Simulation summary

Within r2SCAN, OsO2F (C2221) is found to have a formation enthalpy of -1.33 eV/atom.
tetragonal EuCo₂Ni₂B₄ (europium cobalt nickel boride) (P4̄) was studied in PBE, where its density ρ equals 7.51 g/cm3, its energy relative to competing phases equals 30 meV atom⁻¹, its cohesive energy (E_coh) equals 5.55 eV/atom and its density of states at the Fermi energy equals 0.67 per eV per atom.
Within r²SCAN+U+rVV10, monoclinic VTcCl₆ (vanadium technetium chloride) (P2/m) is found to have an atomic volume of 21.7 Å3/atom.
Within r2SCAN, triclinic Ca₂Ag(PO₄)₂ (P1̄) is found to have a net magnetic moment μ of 0.00 Bohr magnetons per atom.
Within r2SCAN, CuCN (Cmc21) (no spin) is found to have a calculated Eg of 1.49 eV.
NaAgO (P42/ncm) was studied in r2SCAN, where its atomic volume equals 15.1 Å3/atom. Measurements on NaAgO (I-4m2) find a volume of 17.37 Å³/atom (diffraction).
tetragonal Mn₁₅V₂O₂₀ (manganese vanadium oxide) (P4̄) was studied in r²SCAN+U, where its calculated minimum direct energy gap equals 1.39 eV.
monoclinic LiFeO(AsO₄) (P2/c) was studied in r²SCAN+U, where its density ρ equals 3.82 g/cm3 and its energy relative to competing phases equals 193 meV atom⁻¹.